Calculated properties

| Formula | Symmetry | Case | Theory | Remark | Result | measured |
|---|---|---|---|---|---|---|
| ScGaS3 | P3m1, No. 156 | P = 0.5 GPa | HSEsol | - | theoretical minimum direct band gap 2.304 eV | - |
| Be4TeO7 | F-43m, No. 216 | - | PBEsol+D3 | doubtful: it includes the strain energy of another functional's geometry | ΔEf -2.25 eV per atom | - |
| Cs2RbI3 | I4/mmm, No. 139 | - | r²SCAN+D4+SOC | doubtful: it includes the strain energy of another functional's geometry | ΔEf -1.90 eV per atom | - |
| RuCo2NiSi8 | Pmmm, No. 47 | - | DFT-PBEsol | - | DOS near EF (about ±0.4 eV) 0.350 states/eV per atom | - |
| InGa2AlSb4 | Pmm2 | - | DFT-r2SCAN | - | directionally averaged hole effective mass (harmonic mean) 0.087 m_0 | - |
| Pb2TiSnO6 | I4/m, No. 87 | +0.5% equibiaxial strain in (110) | DFT (LDA) | - | εzz (z normal to the (110) plane) -0.394 % | - |
| NbMoN2 | Pmm2, No. 25 | - | DFT (LDA) | - | ΔEf -1.18 eV per atom | - |
| NiIrCo | P3m1, No. 156 | under +4.5% shear between [0001] and [11-20] | DFT-PBEsol | doubtful | DOS near EF (about ±0.4 eV) 1.410 states/eV per atom; largest local spin magnetic moment μ_spin 1.609 μB; E_strained − E_unstrained 9.191 meV atom⁻¹; shear stress τ 5.431 GPa | - |
| TiSe (titanium monoselenide) | P6_3/mmc, No. 194 | -1.2% equibiaxial strain in (0001) | DFT-PBEsol | without LO-TO splitting | ω_max(Γ) 273 cm⁻¹ | - |
| Sc5AlN6 | P2/m, No. 10 | under uniaxial strain of -1% in the [001] direction | MACE-MPA-0 (machine-learned potential) | - | E_strained − E_unstrained 1.414 meV atom⁻¹; σ (uniaxial, tension positive) -4.136 GPa | - |
| ordered CdS0.5Se0.5 | Cm, No. 8 | Cm ordered phase, 56% dissimilar pairs | revPBE | doubtful: it includes the strain energy of another functional's geometry | ΔEf -0.62 eV per atom | - |
| SrZrO3 | Pnma | -3% uniaxial strain along [010], other dimensions held | DFT (LDA) | - | theoretical minimum direct band gap 3.726 eV | - |
| ordered Sn0.5Ge0.5S2 | P2/m, No. 10 | under +6.75% shear between [010] and [001] | HSE06@PBE | - | theoretical minimum direct band gap 1.665 eV | - |
| Cr3ZrCN3 | P3m1, No. 156 | - | PET-OMat-S (machine-learned potential) | - | bulk modulus B 244 GPa | - |
| PbCdTe2 | P3m1, No. 156 | - | MACE-MPA-0 (machine-learned potential) | without LO-TO splitting | ω_max(Γ) 122 cm⁻¹ | - |
| ordered TiS0.75Se0.25Te | P3m1, No. 156 | - | DFT-r2SCAN | - | DOS near EF (about ±0.4 eV) 0.358 states/eV per atom | - |
| MnNbPSb | P3m1, No. 156 | P = 2 GPa | AM05 | - | DOS near EF (about ±0.2 eV) 0.494 states/eV per atom; average vF 2.654 10⁵ m/s; degree of spin polarisation around EF -31.07 %; largest local spin magnetic moment μ_spin 1.918 μB | - |
| ordered AlP0.25As0.75 | Amm2, No. 38 | - | PET-MAD-S 1.6 (machine-learned potential) | - | G_VRH 41.83 GPa; Young's modulus (Voigt–Reuss–Hill average) 104.7 GPa; polycrystalline Poisson's ratio ν (Hill average) 0.252; empirical Vickers hardness estimate 6.317 GPa; longitudinal wave velocity of the polycrystalline aggregate 6.105 km/s; polycrystalline shear wave velocity 3.517 km/s | - |
| CaMg2 | I4/mmm, No. 139 | - | DFT (LDA) | - | cell volume per atom 26.3 A^3/atom | CaMg2 (P63/mmc): volume 28.62 Å³/atom (diffraction) |
| zinc-blende InP | F-43m | -1.5% biaxial strain in the (001) plane | DFT-PBE | - | cell volume per atom 26.0 A^3/atom | unstrained InP (F-43m): volume 25.41 Å³/atom (diffraction) |
| HfSnSe3Te | Cm, No. 8 | +3% equibiaxial strain in (100) | PBE+D3(BJ) | - | cell volume per atom 27.4 A^3/atom | - |
| Ti2NbVSi4 | Pmmm, No. 47 | -1.5% equibiaxial strain in (001) | DFT-PBEsol | - | DOS near EF (about ±0.2 eV) 0.588 states/eV per atom; E_strained − E_unstrained 2.803 meV atom⁻¹; average in-plane normal stress (+ tensile, − compressive) -2.099 GPa | - |
| Cs2LiGaH4F2 | C2/m, No. 12 | under uniaxial strain of -1% in the [001] direction | GLLB-SC | doubtful | directionally averaged hole effective mass (harmonic mean) 1.339 m_0 | - |
| GaAl2As3 | P3m1, No. 156 | under uniaxial strain of -1.6% in the [1-100] direction | DFT (LDA) | doubtful | CBM effective mass 0.08 m_0 | - |
| Sc2Al3BN6 | P3m1 | - | DFT-HSE06 | - | theoretical band gap Eg 3.44 eV | - |
| HfS2 | - | sheet, +3% uniaxial strain in its plane, at right angles to a shortest lattice vector | r²SCAN+rVV10 | - | ionization energy 6.70 eV | - |
| ZrPt2NiSi4 | Pm, No. 6 | - | PET-OMat-S (machine-learned potential) | without LO-TO splitting | ω_max(Γ) 389 cm⁻¹ | - |
| ordered AlTe0.5Se0.5 | R3m, No. 160 | - | r²SCAN+rVV10 | doubtful: it includes the strain energy of another functional's geometry | ΔEf -0.59 eV per atom | - |
| monoclinic hafnium oxide | - | - | DFT-PBEsol | - | directionally averaged hole effective mass (harmonic mean) 2.332 m_0 | - |
| Zn3NiBr8 | - | isolated sheet | DFT-HSE06 | - | electron affinity 4.14 eV | - |
| InGaPSb | Pmm2 | +2% biaxial strain in the (001) plane, other dimensions held | DFT (LDA) | - | E_strained − E_unstrained 8.589 meV atom⁻¹; average in-plane normal stress (+ tensile, − compressive) 2.510 GPa | - |
| ordered Mg0.5Zn0.5O | P3m1, No. 156 | +1% equibiaxial strain in (0001) | WC | - | cell volume per atom 12.0 A^3/atom | - |